DFT results

ScMgSe₂I [I-4m2]
functional: DFT-PBEsol
lattice constant a: 4.261 Å
lattice constant c: 15.94 Å
density: 4.066 g/cm³
mean distance to the nearest neighbour: 2.650 Å

YAgO2 [P63/mmc]
functional: DFT (r2SCAN)
volume: 16 Å³ per atom

DyMg [Pm-3m]
functional: LDA (VWN)
calculated band gap: 0.0 eV

NbTaO₅ [Pm]
functional: PBE+U
calculated smallest direct gap: 2.479 eV

Sc₂YLaO₆ [P4/mmm]
functional: RPBE
mean electron effective mass: 0.66 electron masses

GeSiO4 [Cmmm], -1.5% biaxial strain in the (001) plane
functional: DFT (LDA)
energy relative to the unstrained cell: 6.124 meV/atom
mean in-plane stress, positive in tension: -8.025 GPa

NbP [F-43m]
functional: DFT-PBEsol
density of states within about 0.2 eV of the Fermi level: 1.026 states/eV per atom
mean Fermi velocity: 2.947 10⁵ m/s
energy relative to the I41md structure: 1084 meV/atom

HfSe2 [P21/c], -1% biaxial strain in the (100) plane
functional: DFT-PBE
longest distance from Hf to its first shell of neighbours: 2.798 Å
strain normal to the (100) plane: 0.652 %

Li2O [Fm-3m], at 16 GPa
functional: GW (G0W0@LDA)
calculated band gap: 8.1 eV
measured: Li2O (Fm-3m) at ambient pressure: band gap = 8.0 eV

AlGaNP [P3m1], +0.8% equibiaxial strain in (0001)
functional: hybrid DFT (HSE06)
calculated band gap: 0.0 eV

Al₃Ag [P4/mmm], lattice fixed to that of CuAl₃
functional: DFT-PBEsol
lowest optical phonon at the zone centre (negative if imaginary): 106.0 cm⁻¹

Cs₂FI [R-3m]
functional: DFT-PBE
lattice constant a: 4.813 Å
lattice constant c: 25.04 Å
density: 4.083 g/cm³
mean distance to the nearest neighbour: 3.351 Å
shortest distance from Cs to its first shell of neighbours: 3.204 Å
longest distance from Cs to its first shell of neighbours: 3.204 Å

AlScLuN₃ [Imm2]
functional: DFT-PBE
hole mass (harmonic mean over directions): 0.378 m_e

wurtzstannite SnZnAg₂S₄
functional: DFT (r2SCAN)
calculated band gap: 0.8 eV

Ti₂LuCsO₆ [Amm2], at p = 1.5 GPa
functional: MACE-MPA-0+D3(BJ) (machine-learned potential)
volume: 12 Å³ per atom

ZnSiN2 [P3m1]
functional: hybrid DFT (HSE06)
calculated smallest direct gap: 1.889 eV

HoB2 [P6/mmm]
functional: MACE-MPA-0 (machine-learned potential)
elastic constant C44: 132.6 GPa
Poisson's ratio (Hill average): 0.164
longitudinal speed of sound in a polycrystal: 6.517 km/s
transverse speed of sound in a polycrystal: 4.133 km/s
elastic Debye temperature: 596.3 K

Mg₂BaP₂ [P-3m1], +2.25% (0001) biaxial strain, out-of-plane dimension fixed
functional: DFT (LDA)
hole mass (harmonic mean over directions): 0.355 m_e

Zn₃Ge₃P₄Cl₄ [Imm2]
functional: SevenNet-0 (machine-learned potential)
remark: doubtful: it relaxed to a cell whose proportions differ from the given one's by over 8%
volume: 21 Å³ per atom

CuSn3O4 [P4mm], -1.6% biaxial strain in the (001) plane
functional: PBE+D3(BJ)
volume: 16 Å³ per atom

LaYAl2O6 [P4/mmm]
functional: revPBE
remark: doubtful: it includes the strain energy of another functional's geometry
formation energy: -3.2 eV per atom

Ga₂Sc₅N₇ [R-3m], +1% equibiaxial strain in (0001)
functional: DFT-PBE
mean electron effective mass: 0.40 electron masses

Al₂InYO₆ [R32]
functional: rSCAN
calculated smallest direct gap: 2.800 eV

Al₈Mn₄Zr [I4/mmm], at p = 6 GPa
functional: DFT-PBEsol
volume: 13 Å³ per atom

CuP₂ [P2₁/c], uniaxially strained by +2.4% along [010]
functional: DFT-PBEsol
lattice constant a: 5.698 Å
lattice constant b: 4.878 Å
lattice constant c: 7.369 Å
density: 4.412 g/cm³
mean distance to the nearest neighbour: 2.216 Å
shortest distance from Cu to its first shell of neighbours: 2.245 Å
measured: CuP2 (P21/c): a = 5.8, b = 4.806, c = 7.526 Å (X-ray diffraction, on the paper's own axes); unstrained CuP2 (CuP2 type, P21/c): density = 4.2 g/cm³ (298 K)

ZrN [P6₃/mmc]
functional: DFT-PBEsol
remark: without LO-TO splitting
highest zone-center phonon frequency: 464 cm⁻¹

FeMg₃F₈ [Cmmm], under +3.6% shear between [010] and [100]
functional: DFT-PBEsol
mean distance to the nearest neighbour: 1.994 Å
shortest distance from F to its first shell of neighbours: 1.980 Å
longest distance from F to its first shell of neighbours: 2.093 Å

CdHgSTe [P3m1]
functional: PBE0
calculated band gap: 0.6 eV

Cu3Au-type Pt₃Sc
functional: DFT (r2SCAN)
volume: 16 Å³ per atom
measured: volume = 15.50 Å³/atom (diffraction)

Hf₃SrBa₂O₉ [P4/mmm]
functional: DFT-PBEsol
mean electron effective mass: 0.47 electron masses

Sc2SrSnO6 [R3]
functional: MACE-MPA-0 (machine-learned potential)
shear modulus (Hill average): 61.99 GPa
Young's modulus (Hill average): 161.0 GPa
elastic constant C11: 245.9 GPa
elastic constant C12: 110.7 GPa
elastic constant C13: 79.34 GPa
elastic constant C33: 188.7 GPa

MgZnO2 [P3m1], +2% uniaxial strain along [0001], other dimensions held
functional: DFT-PBEsol
calculated smallest direct gap: 1.476 eV
measured: MgZnO2 (alloy, P63mc): band gap = 4.5 eV (film)